Computed values

Ta2Pt9Al [P4/mmm], neutral C interstitial, 24-atom cell, from the pure elements by r2SCAN -> energy of formation 2.44 eV
Mg₂Ir₂Ga [P4/mbm, #127], Ga_Mg[0], 40-site supercell, all Δμ = 0 relative to the elemental phases by HSE06 (remark: doubtful: it includes the strain energy of another functional's geometry) -> energy of formation 0.42 eV
Ti₆Ga₂C [Fm-3m, #225] by PBEsol -> unit-cell parameter a 8.101 Å, theoretical density 5.481 g/cc, nearest-neighbor distance averaged over all atoms 2.245 Å, mean bond length at the Ga site for 12-fold coordination 2.864 Å
ScNi2Cu4 [I4/mmm], (101) surface, 7.4 Å film by r2SCAN -> work function 4.68 eV
Ge₆Si₅C [Pmm2, #25] by r2SCAN -> density of states within about 0.4 eV of the Fermi energy 0.063 states/eV per atom
Sc2AsSb [R-3m] by r2SCAN -> density of states within about 0.4 eV of the Fermi energy 0.167 states/eV per atom
HfZr₂TiS₈ [P1, #1], Se_S (site 8 of 8), on 1 of 16 sublattice sites by HSE06+D3(BJ) (remark: doubtful: the cell isn't fully relaxed) -> calculated largest eigenvalue gap in the neighborhood of the Fermi level 0.940 eV, calculated energy of the lowest unoccupied state relative to the highest occupied state 0.940 eV
monoclinic tungsten trioxide [P2₁/c, #14] by r2SCAN -> unit-cell parameter a 7.628 Å, cell parameter along the b axis 7.395 Å, c 10.70 Å, β (conventional cell) 134.4 deg [measured: a = 7.297, b = 7.528, c = 7.68 Å (monoclinic, powder, P21/n setting, XRD Rietveld refinement, on the paper's own axes)]
V₃Pd₅ [Cmmm, #65], v_V[0] (next to 8 Pd and 4 V), supercell size: 32 atoms by PBEsol+DMFT (remark: doubtful: the result may owe much to the strain of another method's geometry) -> maximum long-time d-shell magnetic moment in the paramagnetic phase 1.545 μ_B, max. d-shell μ_inst 2.416 μ_B
AuIn (10-10) [P6₃/mmc, #194], film thickness 7.4 Å by PBEsol -> E_surf 0.72 J/m2
TiAu₄ (1 0 1) [I4/m, #87], film thickness 6.7 Å by r2SCAN -> nearest-neighbor distance averaged over all atoms 2.690 Å, geometric slab thickness excluding atomic radii 6.201 Å, min. internuclear distance 2.635 Å
Tl3AsSe3 [R3m], neutral Se vacancy, 28-atom cell by r2SCAN -> mean outward displacement of first-shell atoms from the defect site -0.636 Å, maximum change in position of a host atom 0.680 Å
Sr3OsO6 [P-1] by r2SCAN -> unit-cell parameter a 5.819 Å, cell parameter along the b axis 5.844 Å, c 5.944 Å
VIr₂Zn (1 1 0) [P4/mmm, #123], film thickness 5.9 Å by HSEsol (remark: doubtful: it includes the strain energy of another functional's geometry) -> E_surf 2.94 J/m2
YAg₄Al₈ [C2/m, #12], Ag_Al[0] (12-fold site), supercell size: 26 atoms by r2SCAN -> mean outward displacement of first-shell atoms from the defect site 0.003 Å, maximum change in position of a host atom 0.105 Å
MgRh₆Si₄ [P-6m2, #187], Si_Rh[0] (5-fold site), 33-site supercell, all Δμ = 0 relative to the elemental phases by HSE06 (remark: doubtful: it includes the strain energy of another functional's geometry) -> energy of formation 1.55 eV
BeCdO₂ (1 1 0) [I-42d, #122], film thickness 8.2 Å by HSE03 -> VBM depth below vacuum 6.53 eV
Cu₂Te₂O₅Cl₂ [P-4, #81] by TASK (remark: not the ground state) -> largest single-site spin moment (m_max) 0.632 μ_B [measured: ordered moment 0.67 μB (single crystal, for Cu, 1.5 K, single-crystal neutron diffraction)]
ZrHgS₂ (1 0 0) [C2/c, #15], film thickness 15.5 Å by HISS (remark: doubtful: it includes the strain energy of another functional's geometry) -> E_surf 0.48 J/m2
Ge₃Si (1 1 0) [I-42d, #122], H-terminated 11.9 Å slab by HISS -> VBM depth below vacuum 4.92 eV
TaS₂H [R3m, #160], V_S[0] (site 2 of 2), 28-site supercell, all Δμ = 0 relative to the elemental phases by LDA (remark: doubtful: it includes the strain energy of another functional's geometry) -> energy of formation 3.01 eV
rhombohedral sodium azide, Oᵢ[0], in the nitrogen-rich limit, using a cell of 32 atoms by BEEF-vdW (remark: doubtful: it includes the strain energy of another functional's geometry) -> energy of formation 0.41 eV
BaMn₂Ge₂ (1 0 1) [I4/mmm, #139], film thickness 3.8 Å by r2SCAN -> magnetic moment per atom 1.60 μB/atom
V4SiSb2 [C2/c], Ga substituting for Si, 1 in 4 by PBEsol -> density of states within about 0.4 eV of the Fermi energy 0.830 states/eV per atom